crystal  space group  case  measured  method  mean atomic volume [Å3/atom]
CaPbTi2O6  P4/mmm  -  -  HSE06 hybrid DFT  11.7
Cu2HgSiTeS3  Cm, No. 8  -  -  r2SCAN meta-GGA  21.3
Sc-Ni-Ir compound Sc4NiIr2  R-3m, No. 166  -  -  r2SCAN meta-GGA  18.3
Ca-Mn-Bi compound CaMn2Bi2  P-3m1, No. 164  -  -  r2SCAN meta-GGA  28.2
copper indium sulfide Cu2InS3  Fdd2, No. 43  -  -  r2SCAN+rVV10  19.5
Ag2CuAsO4  P1, No. 1  -  -  HSE06 hybrid DFT  14.2
ScPt5Al2  I4/mmm  -  -  r2SCAN meta-GGA  15.1
Ta-Mo compound Ta5Mo  P4/mmm, No. 123  -  -  r2SCAN meta-GGA  17.6
lanthanum zinc oxide La5Zn2O2  Ima2, No. 46  -  -  r2SCAN+rVV10  26.0
Hf-Os-Al compound Hf4Os5Al  P4/mmm, No. 123  -  -  r2SCAN meta-GGA  16.4
Ag2HgSiS4  Pna2_1, No. 33  -  -  r2SCAN meta-GGA  22.4
barium copper oxide Ba3Cu2O5  Immm, No. 71  -  -  r2SCAN+U  16.3
copper magnesium indium telluride CuMgInTe3  Cm, No. 8  -  -  r2SCAN meta-GGA  31.5
Al2SeS  P3m1  -  -  vdW-DF-cx  25.6
Li2SnSe3  Cc  -  volume 25.08 Å³/atom (173 K, diffraction)  r2SCAN meta-GGA  25.8
calcium manganese antimonide CaMnSb2  P4/nmm, No. 129  -  -  r2SCAN meta-GGA  26.1
Hf2IrN2  I4/mmm  -  -  r2SCAN meta-GGA  12.3
ZnGa3ON3  P1, No. 1  -  -  r2SCAN meta-GGA  11.5
bismuth zinc vanadium oxide BiZn2VO6  Pnma, No. 62  -  -  r2SCAN+rVV10  12.9
Na-Pd-In compound NaPd2In3  P6/mmm, No. 191  -  -  r2SCAN+rVV10  22.3
InGa2Sb3  Cc  -  -  r2SCAN meta-GGA  30.8
HfPt  P-3m1  no spin  HfPt (Pm-3m): volume 16.85 Å³/atom (diffraction)  r2SCAN meta-GGA  18.3
CeMg(PO4)2  I-4m2, No. 119  -  -  r2SCAN+rVV10  11.5
HgTeO4  P2/c, No. 13  -  -  HSEsol  14.0
bixbyite La2O3  -  -  volume 18.62 Å³/atom (diffraction)  r2SCAN+rVV10  18.2
Y-Au-Sn compound Y2Au2Sn  P4_2/mnm, No. 136  -  -  r2SCAN meta-GGA  23.4
Mo-Sn compound MoSn2  P6_222, No. 180  -  -  r2SCAN meta-GGA  20.8
Co-Ru compound CoRu3  P6_3/mmc, No. 194  -  -  r2SCAN meta-GGA  12.8
zirconium niobium carbide ZrNb2C3  P-3m1, No. 164  -  -  r2SCAN meta-GGA  11.8
alpha-GeSe  Pnma  -  volume 22.57 Å³/atom (diffraction)  HSE06+D3  23.2
copper indium selenide CuIn5Se8  P-42m, No. 111  -  -  r2SCAN meta-GGA  28.2
BaAg2  Imma  -  volume 28.16 Å³/atom (diffraction)  r2SCAN meta-GGA  28.4